GGA-PBE run on Re2FeCu in Pmm2 finished: longest distance from Cu to its first shell of neighbours = 2.716 Å
GGA-PBEsol run on InGaN2 in R-3m finished: mean electron mass = 0.28 electron masses
GGA-PBE run on rhombohedral La₂Zn₁₇ in R3̄m, No. 166, +2.25% uniaxial strain along [1-100] finished: lattice constant a = 9.273 Å, lattice constant c = 13.29 Å, density = 7.096 g/cm³, mean distance to the nearest neighbour = 2.669 Å, shortest distance from La to its first shell of neighbours = 3.171 Å, longest distance from La to its first shell of neighbours = 3.523 Å [expt.: unstrained La2Zn17 (R-3m): a = 9.132, c = 13.334 Å (diffraction)]
GGA-PBEsol run on trigonal ordered GaP₀.₅As₀.₅ in P3m1, No. 156, -1% biaxial strain in the (10-10) plane (remark: without LO-TO splitting) finished: top optical phonon = 359 cm⁻¹
GGA-PBE run on tetragonal ordered SrZr₀.₅Hf₀.₅O₃ in P4/mcc, No. 124 (remark: doubtful: it includes the strain energy of another functional's geometry) finished: energy relative to the I4/m order = 0.869 meV/atom
PET-OMat-S (machine-learned potential) run on hexagonal lanthanum oxysulphide, -1.2% biaxial strain in the (11-20) plane finished: energy relative to the unstrained cell = 2.902 meV/atom, mean in-plane stress, positive in tension = -1.995 GPa
r²SCAN run on rhombohedral ClHLi₂ in R3̄m, No. 166 finished: static permittivity = 21.0
PET-OMat-S (machine-learned potential) run on trigonal Cd₃S₂Te in P3m1, No. 156 finished: volume = 29.3 Å³ per atom
GGA-PBE run on cubic O₆Pb₂SbSc in Fm3̄m, No. 225, -1% biaxial strain in the (111) plane (remark: doubtful: the cells may differ in a second way, such as a distortion that only some of them made, so their differences needn't come from the stated change) finished: energy relative to the unstrained cell = 1.058 meV/atom, mean in-plane stress, positive in tension = -2.573 GPa
GGA-PBEsol run on NiFe in R-3m, -1% uniaxial strain along [0001] finished: volume = 10.7 Å³ per atom [expt.: unstrained NiFe (P4/mmm): volume 11.49 Å³/atom (diffraction)]
PET-MAD-S 1.6 (machine-learned potential) run on orthorhombic ordered In₀.₅Ga₀.₅P₀.₇₅As₀.₂₅ in Pmm2, No. 25 finished: volume = 23.5 Å³ per atom
GGA-PBE run on hexagonal NbSe₄W in P6̄m2, No. 187 (remark: doubtful: it includes the strain energy of another functional's geometry) finished: energy of formation = -0.66 eV per atom
non-SCC DFTB (tight binding) run on high tridymite (silicon(IV) oxide), at 6 GPa finished: volume = 15.7 Å³ per atom [expt.: SiO2 (P63/mmc) at ambient pressure: volume 15.23 Å³/atom (diffraction)]
GGA-PBE run on hexagonal elemental rhodium in P6₃/mmc, No. 194 finished: lowest optical phonon at the zone centre (negative if imaginary) = 89.07 cm⁻¹
SevenNet-0 (machine-learned potential) run on tetragonal copper monoxide in P4₂/mmc, No. 131, +1.5% biaxial strain in the (100) plane finished: energy relative to the unstrained cell = 3.417 meV/atom, mean in-plane stress, positive in tension = 3.313 GPa
PBEsol+D3 run on tetragonal Cl₅CsPb₂ in I4/mcm, No. 140 (remark: doubtful) finished: mean electron mass = 0.56 electron masses
MACE-MPA-0 (machine-learned potential) run on trigonal ordered Sn₀.₂Si₀.₈C in P3m1, No. 156 finished: bulk modulus = 193 GPa
HSE run on cubic Ag₂Cl₆LiSc in Fm3̄m, No. 225, at 3 GPa finished: calculated band gap = 3.08 eV
GGA-PBE run on Heusler Ni₂SnV in Fm3̄m, No. 225 finished: mean Fermi velocity = 1.935 10⁵ m/s
GGA-PBE run on hexagonal magnesium monosulfide in P6₃mc, No. 186, at 1.5 GPa finished: calculated band gap = 3.45 eV
PET-MAD-S 1.6 (machine-learned potential) run on rhombohedral ordered Si₀.₅Ge₀.₅ in R3̄m, No. 166 (remark: without LO-TO splitting) finished: top optical phonon = 467 cm⁻¹ [expt.: Si0.5Ge0.5 (diamond-type random alloy, Fd-3m): highest zone-centre phonon 490 cm⁻¹ (film, 300 K, Raman scattering)]
RPBE run on trigonal AsGa₂InN₂ in P3m1, No. 156 finished: density of states within about 0.2 eV of the Fermi level = 0.086 states/eV per atom
r²SCAN run on hexagonal AsCa₄O₃Rb in P6̄m2, No. 187, on the lattice of KCa4AsO3 finished: calculated smallest direct gap = 2.044 eV
SevenNet-0 (machine-learned potential) run on Hf4PtZn in C2/m finished: shear modulus (Hill average) = 19.23 GPa, Young's modulus (Hill average) = 54.85 GPa